compound, space group, system, functional, remark, result, observed
PbO, -, "sheet, +2% biaxial strain in its plane", LDA, -, electron affinity 2.53 eV, -
trigonal BaBrI, "P3m1, No. 156", -, optB88-vdW, -, shear modulus (Hill average) 5.29 GPa; Young's modulus (Hill average) 14.00 GPa; elastic constant C11 29.62 GPa; elastic constant C12 11.16 GPa; elastic constant C13 10.43 GPa, -
orthorhombic platinum monogermanide, -, -, optB88-vdW, -, density of states within about 0.2 eV of the Fermi level 0.256 states/eV per atom, -
orthorhombic BaCuF4, "Cmc21, No. 36", uniaxially strained by -2% along [001], PBEsol, -, longest distance from Cu to its first shell of neighbours 2.190 Å; mean transverse strain 0.700 %, -
CaAl2Si2-type BaCd2As2, P-3m1, -, HSE03, -, theoretical band gap 0.79 eV, "band gap = 0.73 eV (powder, photoluminescence)"
Nb2Al3Co3, P-4m2, -, MACE-MPA-0 (machine-learned potential), without LO-TO splitting, top optical phonon 371 cm⁻¹, -
monoclinic Ge5SiN8, "Pm, No. 6", -, r2SCAN, -, theoretical smallest direct gap 2.806 eV, -
InGa3Al2N6, P-4m2, -, r2SCAN, -, mean electronic relative permittivity 5.526, -
monoclinic Nb6C5, C2/m, -2.4% biaxial strain in the (001) plane, SevenNet-l3i5 (machine-learned potential), -, "energy relative to the unstrained cell 16.36 meV/atom; mean in-plane stress, positive in tension -8.969 GPa", -
Ta4Nb2N3, Cm, -, PET-OMat-S (machine-learned potential), -, volume 13.6 Å³ per atom, -
trigonal LiPdGaF6, "P-31c, No. 163", +1% (0001) biaxial strain, PBEsol, -, volume 11.4 Å³ per atom, -
trigonal Ge7Si, "P3m1, No. 156", -, LDA, without LO-TO splitting, top optical phonon 395 cm⁻¹, -
cubic strontium stannate, "Pm-3m, No. 221", -, PBE, -, theoretical band gap 0.94 eV, "SrSnO3 (orthorhombic, Pnma): optical gap = 3.88 eV (powder, UV-Vis reflectance)"
orthorhombic As4S4TeSe, "Imm2, No. 44", uniaxially strained by +1.5% along [100], r2SCAN+D3(BJ), -, longest distance from As to its first shell of neighbours 2.499 Å; mean transverse strain 0.040 %, -
monoclinic Ge3Si3N8, "Pm, No. 6", -, GLLB-SC, -, hole mass (harmonic mean over directions) 1.591 m_e, -
Mg3Cu3S5Se, P3m1, -, r2SCAN, -, density of states within about 0.4 eV of the Fermi level 0.532 states/eV per atom, -